crystal & space group & method & result & experimental value \\
\hline
ThOSe & P4/nmm & MS2 & ΔEf -2.99 eV/atom & - \\
X2-Y2SiO5 & C2/c & PBE+D3 & ε∞ 3.51 & electronic permittivity = 3.12 (middle principal value, infrared generalized ellipsometry) \\
ZnSO₄·7H₂O & P2₁2₁2₁, No. 19 & vdW-DF3-opt2 & bulk modulus B0 29 GPa & - \\
blythite (Mn₅Si₃O₁₂) & - & vdW-DF3-opt2 & net spin moment 0.15 μB per atom & - \\
nichromite (nickel chromite) & - & optB88-vdW & bulk modulus B0 186 GPa & NiCr2O4 (I41/amd): bulk modulus = 183 GPa (powder, 300 K, synchrotron XRD in helium-loaded diamond-anvil cell) \\
L21 AlTaNi₂ & - & MACE-MPA-0 (a learned potential that was trained on PBE), at its own relaxed structure and not DFT's & ΔEf -0.44 eV/atom & - \\
monoclinic hafnium oxide & P2₁/c, No. 14 & r2SCAN & ΔEf -3.80 eV/atom & formation enthalpy = -1144.7 kJ/mol, or -3.9547 eV/atom (monoclinic, 298 K) \\
InZr₂C MAX phase & - & LAK & effective isotropic shear modulus μ 86.8 GPa; tensile modulus (isotropic) 209 GPa; effective isotropic Poisson ratio 0.206; C11 254 GPa; C12 60.2 GPa; C13 54.6 GPa & - \\
ScCo2 & Fd-3m & LAK & atomic volume 14.7 Å³/atom & volume = 13.63 Å³/atom (diffraction) \\
rock salt sodium bromide & - & PET-OMAD, Reuss's bound at 300 K, on a structure that the potential relaxed and DFT didn't & bulk modulus B0 18 GPa & bulk modulus = 19.9 GPa (298 K) \\
Cd₄P₂I₃ & Pbca, No. 61 & B3LYP & computed lowest direct bandgap 2.36 eV & - \\
GaZr₂ & I4/mcm, No. 140 & BLYP & lattice parameter a 6.787 Å; unit-cell parameter c 5.535 Å & a = 6.708, c = 5.437 Å (diffraction) \\